Computed values

## CeRbSe2 (space group R-3m), (11-20) surface plane, 4.3 Å film
r2SCAN+SOC results
E_vac − E_VBM: 3.45 eV

## S3SeTaTl3 (space group R3m), Hg(Tl) defect, 1 in 12
r²SCAN results
net spin magnetic moment per cell: 1 μ_B
maximum local spin moment: 0.292 μ_B

## GaInS2Se (space group Cmc21), isolated sheet, 2 layers
DFT-LDA results
calculated lowest direct band-gap energy E_dir: 1.739 eV

## Zr3Ni4Si4 (space group Immm)
PET-OMat-S (machine-learned potential) results
Debye temperature from elastic wave velocities: 533.4 K

## AsNb4P3 (space group Pm), V(Nb)^0 defect (site 6 of 8), 32-atom cell, from the pure elements
r2SCAN+D3(BJ) results
E_form: 4.69 eV

## La2InSi2 (space group P4/mbm)
r²SCAN results
a: 7.544 Å
c-axis length: 4.488 Å

## ScAsSe (space group I4/mmm), neutral As vacancy, 30-atom cell, from the pure elements
r²SCAN results
remark: doubtful
E_form: 0.55 eV

## Pt12TaY3 (space group P4/mmm), V(Pt)^0 defect (site 2 of 5), 32-atom cell
r2SCAN+D3(BJ)-ATM results
N(E) within ~0.4 eV of E_F: 0.455 states/eV per atom

## Al5Fe6Mn (space group Cmmm)
SevenNet-l3i5 (machine-learned potential) results
B_0: 202 GPa

## AlAs4In5Sb2 (space group P1), V(As)^0 defect (site 1 of 4), 24-atom cell, from the pure elements
DFT-LDA results
remark: doubtful: it includes the strain energy of another functional's geometry
E_form: 2.31 eV

## Ba4Ga5InSr (space group P-6m2), Al(Ga) defect (3-fold site), 1 in 20
PET-OMat-S (machine-learned potential) results
ΔE_sub: 0.36 eV

## S3SiSr (space group Pm-3m)
WC results
N(E) within ~0.4 eV of E_F: 0.408 states/eV per atom

## Hf2MoSi2Ta (space group Pmc21), (110) surface plane, 9.7 Å film
SevenNet-l3i5 (machine-learned potential) results
surface energy γ: 2.42 J/m2

## Pd9Te2Ti (space group P4/mmm), V(Te)^0 defect, 24-atom cell
r²SCAN results
mean outward relaxation of the nearest neighbours around the defect: -0.044 Å
maximum host-atom displacement: 0.273 Å

## CuTi2W (space group P4/mmm)
GGA-PBEsol results
lowest ω_opt(Γ) (< 0 if imaginary): 143.3 1/cm

## AgAuCs3I (space group C2/c)
WC results
remark: doubtful: it includes the strain energy of another functional's geometry
formation enthalpy: -0.53 eV per atom

## BiIO4 (space group Pca21), P(O) defect (site 2 of 4), 1 in 16
B3PW91 results
remark: doubtful
calculated maximum bandgap in the neighbourhood of the Fermi energy: 1.361 eV
measured: undoped BiIO4 (Pca21): optical gap 3.2 eV (powder, indirect, hydrothermal 24 h, 30 nm crystallites, diffuse reflectance Tauc plot)

## O6SnTi2 (space group P-31m), (10-11) surface plane, 12.4 Å film
r²SCAN results
EA: 4.86 eV

## InSb3S6 (space group Cmc21)
HSE06+D3 results
V/N: 26.5 Å3/atom

## C2HfS2Sc3 (space group P3m1), (11-20) surface plane, 6.8 Å film
r²SCAN results
workfunction: 3.11 eV

## Ga2HfPd3 (space group P-3m1), Cu(Pd) defect (next to 7 Ga, 1 Hf and 6 Pd), 1 in 18
r2SCAN+SOC results
remark: doubtful: it includes the strain energy of another functional's geometry
ΔE_sub: 1.19 eV

## Sr2Cu2ScAlN2 (space group Imma)
HSE results
N(E) within ~0.4 eV of E_F: 0.199 states/eV per atom
mixing enthalpy with respect to P4/nmm SrCuAlN and P4/nmm SrCuScN: 5.579 meV per atom

## WP2 (tungsten diphosphide) (space group C2/m), Sb(P) defect (6-fold site), 1 in 24
GGA-PBEsol results
N(E) within ~0.4 eV of E_F: 0.323 states/eV per atom

## C2SeSnV4 (space group P-6m2), (11-20) surface plane, 7.7 Å film
rev-vdW-DF2 results
workfunction: 4.46 eV

## NiSeS, N substituting for S in a sheet, 25% N
SCAN+rVV10 results
workfunction: 5.23 eV

## IrMo3Pt2 (space group P2/m)
GGA-PBEsol results
formation enthalpy: -0.37 eV per atom

## Ni7Sn (space group Fm-3m), Pt(Ni) defect (next to 12 Ni), 1 in 28
r²SCAN results
remark: doubtful
ΔE_sub: -0.71 eV

## Br2Cl4Rb2Zr (space group C2/m), Y(Zr) defect, 1 in 4
HSE results
calculated maximum bandgap in the neighbourhood of the Fermi energy: 4.016 eV
maximum local spin moment: 0.139 μ_B
measured: undoped Br2Cl4Rb2Zr (alloy, Fm-3m): optical gap 3.78 eV (optical band gap)

## Sr4Ca3 (space group I4/mmm)
PET-MAD-S 1.6 (machine-learned potential) results
remark: doubtful: it relaxed to a cell whose proportions differ from the given one's by over 8%; without LO-TO splitting
highest Γ-point phonon frequency: 146 1/cm

## Cu2ScSi (space group Cmcm), (001) surface plane, 6.3 Å film
r²SCAN results
surface energy γ: 1.83 J/m2

## AlAuNb (space group P-6m2), (11-20) surface plane, 10.9 Å film
HSE12s results
remark: doubtful: it includes the strain energy of another functional's geometry
surface energy γ: 1.79 J/m2

## Mn2Ge (space group P-62m)
GGA-PBEsol results
B_0: 147 GPa